With OFR2, we obtain for NiCu3Al2 (space group P-3m1) an average volume per atom of 12.3 Å³/atom. With DFT-PBEsol, we obtain for tetragonal CuO$_2$Sb$_2$Y$_2$Zn (space group P$\bar{4}$m2) an average volume per atom of 18.5 Å³/atom. With DFT-r2SCAN, we obtain for tetragonal Cu$_2$LaLuO$_2$Se$_2$ (space group P4mm) (uniaxial [100] strain of -2.4%) an average volume per atom of 16.8 Å³/atom. Calculations on orthorhombic InVO$_4$ (indium orthovanadate) (space group Cmcm) (uniaxial [100] strain of +0.8%) with DFT-PBEsol yield an average volume per atom of 13.6 Å³/atom. Experiment gives unstrained InVO4 (Cmcm) a volume of 13.53 Å³/atom (diffraction).